DFT-PBEsol predicts that TiSi2-type TiGe₂ has a volume of 15.5 Å³/atom. Experimentally, it has a volume of 15.97 Å³/atom (diffraction). DD-RSH-CAM gives NiAs-type MgSe in P63/mmc a theoretical widest gap near the Fermi level of 3.696 eV and a theoretical gap between filled and empty levels of 3.696 eV. Experiment gives MgSe (zinc blende, F-43m) a band gap of 4.05 eV (300 K).